hybrid DFT (HSE06) predicts that a freestanding sheet of monoclinic molybdenum tungsten sulfide (MoWS4) (C2/m, #12) (2 monolayers) has an ionization potential of 5.79 eV.

DFT (PBEsol) predicts that the point defect Al(In) in Zr2InC MAX phase (P6_3/mmc, #194) (25% Al substitution) has a density of states within about 0.4 eV of the Fermi level of 0.354 states/eV per atom.

revPBE predicts that zincblende AlP has a calculated band gap of 1.66 eV. Experimentally, it has a band gap of 2.43 eV (zincblende, 300 K, indirect).

HSE06@PBE gives the (1 0 0) face of tetragonal magnesium zinc oxide (Mg3ZnO4) (I4/mmm, #139) (4.3 Å thick film) an electron affinity of 2.40 eV.

DFT (PBE) gives tetragonal intermetallic NaBi (1 1 0) (P4/mmm, #123) (7.3 Å thick film) a work function of 3.79 eV.

DFT (PBE) gives rhombohedral In5NAs4 (11-20) (R3m, #160) (4.2 Å thick film) an ionization potential of 5.23 eV.

PBE+D3(BJ) gives the (11-20) face of trigonal indium gallium aluminum arsenide (InGaAlAs3) (P3m1, #156) (6.2 Å thick film) an electron affinity of 4.74 eV.

r2SCAN+D3(BJ) gives a neutral S vacancy (next to 2 Nb and 1 Sn) in SnNbVS6 (Cm) (27-atom cell, from the pure elements) (remark: doubtful: it includes the strain energy of another functional's geometry) a formation energy of 1.78 eV.

MS2 predicts that the (10-10) surface of w-BN (P63mc) (13.2 Å film) has a calculated smallest direct gap of 5.113 eV. As measured, BN (hexagonal (layered), P63/mmc) has a smallest direct gap of 6.42 eV (film, 300 K, photocurrent excitation spectroscopy).

DFT (r2SCAN) gives the point defect Si(Al) (4-fold site) in hexagonal scandium aluminum carbide (ScAl3C3) (P6_3/mmc, #194) (1 out of 18) a lattice constant a of 3.340 Å, a lattice constant c of 16.66 Å, a mean distance from the doped site to its 4 nearest neighbours of 1.932 Å and a change in volume per atom of -0.746 %.

revTPSS gives the neutral point defect Mo(Hf) (3-fold site) in trigonal HfMoCN (P3, #143) (cell size N_atoms = 36) a density of states within about 0.4 eV of the Fermi level of 0.280 states/eV per atom.

HSEsol gives the (0001) face of rhombohedral rhodium sulfide (Rh2S3) (R-3c, #167) (5.3 Å thick film) (remark: doubtful: the step to a band edge, which was taken from another method's bands, may not hold here) a calculated band gap of 0.63 eV. As measured, bulk Rh2S3 (orthorhombic, Pbcn) has a band gap of 0.8 eV (thermal gap).

PET-OMAD-S (machine-learned potential) gives tetragonal intermetallic Ir2Cu (I4/mcm, #140) a formation energy of 0.39 eV per atom.

DFT (PBEsol) gives CrB-type NiB (0 0 1) (4.5 Å thick film) a work function of 5.33 eV.

DFT (PBE) predicts that LiNbO3-type LiTaO3 has a lattice constant a of 5.191 Å, a lattice constant c of 13.91 Å, a density of 7.238 g/cm³, a mean distance to the nearest neighbour of 1.956 Å and a shortest distance between two atoms of 1.930 Å. Measurements on it find a = 5.151, c = 13.775 Å (synchrotron powder X-ray diffraction) and a density of 7.454 g/cm³ (R3c).

DFT (PBE) predicts that NaCl-type SnSe has a volume of 27.7 Å³ per atom. Measurements on SnSe (Fm-3m) find a volume of 27.27 Å³/atom (diffraction).

DFT (LDA) predicts that tetragonal titanium chromium nitride (Ti2CrN3) (I4/mmm, #139) has a net magnetic moment of 0.34 μB per atom.

PBE0@PBE predicts that monoclinic AlNO4 (P2_1, #4) has a calculated band gap of 8.31 eV.

DFT (LDA) gives the (0 1 0) face of monoclinic aluminum gallium nitride (AlGa3N4) (Cm, #8) (4.7 Å thick film) an ionization potential of 5.77 eV.

DFT (PBEsol) gives the (10-10) face of trigonal rubidium lithium rhodium chloride (Rb2LiRhCl6) (P-3m1, #164) (11.9 Å thick film) an ionization potential of 5.20 eV.

revTPSS gives zircon ThGeO4 a formation energy of -2.82 eV per atom.

DFT (PBEsol) gives hexagonal intermetallic MoOs (11-20) (P-6m2, #187) (8.3 Å thick film) a calculated band gap of 0.00 eV. As measured, bulk MoOs (phase not stated) has a band gap of 0 eV (a metal, no gap).

DFT (r2SCAN) predicts that the point defect Ge(Si) in 1H-CaAlSi (P-6m2, #187) (1 out of 8) has a density of states within about 0.4 eV of the Fermi level of 0.324 states/eV per atom.

MS2 gives zinc-blende ZnSe (F-43m) a calculated smallest direct gap of 1.731 eV. Experimentally, it has a band gap of 2.7 eV (zincblende, 298 K).

r2SCAN+SOC predicts that monoclinic tin platinum selenide (SnPtSe4) (C2/m, #12) has a calculated band gap of 0.00 eV.

DFT (LDA) gives orthorhombic TiSiO4 (0 1 0) (Cmmm, #65) (12.7 Å thick film) (remark: doubtful: it includes the strain energy of another functional's geometry) a surface energy of 1.37 J/m².

DFT (PBE) gives rocksalt HfN (1 1 0) (Fm-3m, #225) (9.6 Å thick film) a work function of 3.62 eV. In experiments on HfN (Fm-3m), the work function is 3.7 eV.

GFN1-xTB (tight binding) predicts that WSSe (P3m1) has a calculated widest gap near the Fermi level of 0.742 eV and a calculated gap between filled and empty levels of 0.742 eV. Experimentally, WSSe (P3m1) has an optical gap of 1.89 eV (film, 1 layer, 4 K, reflectance contrast and photoluminescence).

PBE+D3(BJ) predicts that a sheet of NaBiCl4 (C2/m) (1 layer) has an ionization potential of 7.58 eV.

DFT (r2SCAN) predicts that tetragonal lanthanum ruthenium cadmium boride (LaRu2Cd2B) (P4/mmm, #123) has a density of states within about 0.4 eV of the Fermi level of 0.632 states/eV per atom.

PBEsol+SOC gives the (1 0 0) face of tetragonal lanthanum iridium silicide (LaIrSi3) (I4mm, #107) (8.6 Å thick film) a density of states within about 0.2 eV of the Fermi level of 0.465 states/eV per atom.

DFT (PBE) gives rhombohedral Bi (11-20) (R-3m, #166) (13.7 Å thick film) a mean distance to the nearest neighbour of 3.062 Å, a distance between the film's outermost nuclei of 11.28 Å and a shortest distance between two atoms of 3.054 Å.